Computed values

Crystal, Space group, Case, Theory, Remark, Result, measured
Pd2Pt2Se6TeS, P1, -, rev-vdW-DF2, -, "energy of mixing ΔE_mix (reference states: PtPdSe3S and PtPdSe3Te, both in space group P21) 5.137 meV/atom", -
PtPdSe2S2, -, sheet, r²SCAN, doubtful, ionization energy 5.85 eV, -
SiO2 (silicon dioxide), C2221, -, HSE06@PBE, -, calculated min. direct gap 7.516 eV, "SiO2 (P42/mnm): optical gap 8.75 eV (single crystal, 290 K, optical absorption threshold)"
1T-CrTe2, P-3m1, -, LDA, -, "near-Fermi-level density of states (DOS, window half-width ≈ 0.2 eV) 0.540 states/eV per atom; avg. Fermi velocity v_F 4.807 10⁵ m/s; spin polarization near E_F 54.61 %; maximum local spin moment 2.561 Bohr magnetons", -
PdTe2 (palladium ditelluride), Pa-3, "(001)-oriented surface, 6.8 Å thick film", r²SCAN, -, calculated min. direct gap 0.523 eV, -
Bi3SbTe6, Cm, "sheet, 1-layer", HSE06@PBE, -, electron affinity χ 4.10 eV, -
Li3CrO4 (lithium chromate(V)), Pmn21, -, PBEsol, -, unit cell dimension a 6.263 Å; b-axis length 5.402 Å; length of lattice vector c 4.920 Å, -
tiemannite (mercuric selenide), -, -, LDA, -, unit cell dimension a 6.086 Å; calculated density 8.238 g/cm³; avg. NN distance r_NN 2.635 Å; average distance d_avg from Se to the 4 nearest atoms 2.635 Å, "a = 6.085 Å, density 8.25 g/cm³ (300 K)"
Sn2Co3Ag3, R-3m, "neutral tin monovacancy (V_Sn), 32-atom supercell", PBE, doubtful, total spin moment m_s of the cell 14.99 Bohr magnetons, -
w-indium(III) nitride(11-20), -, 5.4 Å thick film, PET-OMat-S (machine-learned potential), -, E_surf 1.30 J m⁻², -
MoW3S3Se5, P3m1, -, PBE+D3(BJ), -, unit cell dimension a 3.231 Å; length of lattice vector c 25.07 Å, -
Al2GaAsSb2, Cm, "neutral antimony-on-arsenic antisite defect (Sb_As), 30-atom supercell", HSE06@PBE, -, calculated largest energy gap near the Fermi level 1.159 eV; calculated energy gap between occupied and unoccupied states 1.159 eV, -